Q: What does optPBE-vdW give for In$_5$Ga$_3$Bi$_8$ in C2/m?
A: The calculated bandgap is 0.00 eV.

Task: estimate the HSE06 result for lanthanum zirconate pyrochlore (biaxially strained by +1.2% in the (111) plane).
Answer: calculated bandgap 5.63 eV

Q: What does vdW-DF-cx give for antiperovskite Sc$_3$InN in Pm$\bar{3}$m (uniaxial [001] strain of +1.5%, laterally clamped)?
A: The calculated bandgap is 0.00 eV.

Task: estimate the vdW-DF-cx result for Pt$_2$In$_3$ in P$\bar{3}$m1 (under uniaxial strain of -4.5% in the [0001] direction).
Answer: calculated bandgap 0.00 eV

Q: What does r2SCANh give for Rb$_2$PuO$_2$Cl$_4$ in C2/m?
A: The calculated bandgap is 2.51 eV.

Q: What does DD-r2SCANH give for Mg$_2$Nb$_2$O$_7$ in C2/m?
A: The calculated bandgap is 6.19 eV.

Q: What does HSE06 give for Al$_2$Ti$_2$O$_7$ in C2/m?
A: The calculated bandgap is 4.69 eV.

Task: estimate the HSE06 result for FeRh$_4$AuGa$_2$ in P4/mmm (biaxially strained by +3% in the (001) plane).
Answer: calculated bandgap 0.00 eV

Q: What does LDA give for HfPtS$_4$ in P$\bar{1}$ (using the HfPtSe$_4$ cell parameters) (remark: doubtful: a control may not isolate what it is meant to, or may not be quite as described)?
A: The calculated bandgap is 0.92 eV.

Task: estimate the r2SCAN result for MgHg$_4$STe$_4$ in Imm2.
Answer: calculated bandgap 0.00 eV

Task: estimate the B3LYP result for Zn$_5$HgSe$_3$Te$_3$ in P3m1.
Answer: calculated bandgap 1.44 eV

Task: estimate the HSE06 result for W$_2$Pb$_2$S$_5$Se$_3$ in P3m1.
Answer: calculated bandgap 0.00 eV

Experimentally, ZnSnAs2 (chalcopyrite, I-42d) has a band gap of 0.73 eV (at Γ).
Task: estimate the r2SCAN result for zinc tin arsenide (ZnSnAs$_2$) in Cm.
Answer: calculated bandgap 0.00 eV

Q: What does PBEsol give for LiAg$_2$InCl$_6$ in R3?
A: The calculated bandgap is 1.91 eV.

Task: estimate the rVV10 result for C$_5$H$_5$BrClN in Pca2$_1$ (at 0.5 GPa).
Answer: calculated bandgap 2.64 eV

Measurements on unstrained RuAl2 (Fddd) find a band gap of 0.3 eV (polycrystal, 95% dense, Arrhenius fit of resistivity above 500 K).
Task: estimate the AM05 result for C54 RuAl$_2$ (under uniaxial strain of +2.4% in the [010] direction) (remark: doubtful: the gap is so narrow that the bands may be crossed or inverted).
Answer: calculated bandgap 0.07 eV

Task: estimate the r2SCAN result for Ti$_7$Mo$_6$ in R$\bar{3}$m ((0001) biaxial strain, ε$_∥$ = +1.5%, ε$_⊥$ = 0).
Answer: calculated bandgap 0.00 eV

Task: estimate the HSE06 result for Sr3Ga2Cu2O5Se2 in I4/mmm.
Answer: calculated bandgap 1.10 eV

Task: estimate the r2SCAN result for NiCr$_2$SnO$_6$ in R3 (biaxially strained by -0.75% in the (11$\bar{2}$0) plane).
Answer: calculated bandgap 2.22 eV

Task: estimate the GW (G0W0 from PBE) result for bismuth trifluoride (BiF$_3$) in Fm$\bar{3}$m.
Answer: calculated bandgap 5.68 eV

In the lab, unstrained BaO (Fm-3m) shows a band gap of 4.2 eV (single crystal).
Q: What does HSE06 give for NiAs-type BaO in P63/mmc (-2.4% biaxial strain in the (11-20) plane, other dimensions held)?
A: The calculated bandgap is 3.82 eV.

Task: estimate the r2SCAN+D3(BJ) result for C$_6$H$_8$Ga$_2$O$_4$ in P$\bar{1}$.
Answer: calculated bandgap 3.18 eV

Q: What does HSE06 give for CrRh12Zn3 in P4/mmm (on the lattice of CrPt12Zn3)?
A: The calculated bandgap is 0.00 eV.

Q: What does r2SCAN give for HfZrTi$_2$Si$_8$ in Pm (biaxially strained by +0.8% in the (100) plane)?
A: The calculated bandgap is 0.00 eV.

Task: estimate the HSE06 result for ScTiHf2Pd12 in I4/mmm (-1% uniaxial strain along [100]).
Answer: calculated bandgap 0.00 eV

Q: What does PBEsol give for SnReTe$_4$ in C2/m?
A: The calculated bandgap is 0.00 eV.

Task: estimate the evGW0@r2SCAN result for Al$_6$MoO$_{12}$ in R$\bar{3}$.
Answer: calculated bandgap 4.67 eV

Q: What does HSE12s give for Fe$_2$S$_3$N in C2/m (C2/m-ordered, unlike-pair fraction 50%)?
A: The calculated bandgap is 0.00 eV.

Q: What does revTPSS give for TiCu$_2$Al in P6$_3$/mmc (biaxially strained by +0.75% in the (0001) plane)?
A: The calculated bandgap is 0.00 eV.

Measurements on InSe (γ, R3m) find a band gap of 1.29 eV.
Q: What does PBEsol give for NaCl-type indium monoselenide?
A: The calculated bandgap is 0.00 eV.

Task: estimate the GW (G0W0 from HSE06) result for Ge$_2$Te$_5$ in C2/m.
Answer: calculated bandgap 0.75 eV

Task: estimate the DD-RSH-CAM result for Pb$_2$AlNbO$_6$ in Fm$\bar{3}$m (under uniaxial strain of +2.4% in the [110] direction).
Answer: calculated bandgap 4.34 eV